First-principles data

| Formula | Space group | Functional | Theoretical minimum direct energy gap [eV] | observed |
|---|---|---|---|---|
| ZnV2O6 (zinc metavanadate) | C2 | PBE | 2.565 | ZnV2O6 (C2/m): smallest direct gap 2.6 eV (powder, diffuse reflectance) |